Simulation summary

With r2SCAN+D3, we obtain for monoclinic Pb2VO2(SeO3)2Cl [P2_1, monoclinic] a unit-cell edge length a of 8.313 angstrom, a unit-cell parameter b of 5.277 angstrom, a unit cell dimension c of 10.666 angstrom and an interaxial angle β of 111.74 °. Measurements on it find a = 8.333, b = 5.317, c = 10.71 Å (single crystal, 293 K, single-crystal X-ray diffraction, on the paper's own axes).
Calculations on Heusler Ru2MnSi with PBE0 yield a unit-cell edge length a of 5.886 angstrom. When it is measured, a = 5.887 Å (powder).
With BLYP, we obtain for hexagonal Lu5Sn3 [P6_3/mcm, hexagonal] a unit-cell edge length a of 8.856 angstrom and a unit cell dimension c of 6.506 angstrom.
With BEEF-vdW, we obtain for orthorhombic SrMgSnSe4 [Fdd2, orthorhombic] a unit-cell edge length a of 22.303 angstrom, a unit-cell parameter b of 22.443 angstrom and a unit cell dimension c of 13.661 angstrom. When it is measured, a = 21.76, b = 21.858, c = 13.406 Å (293 K, diffraction, on the paper's own axes).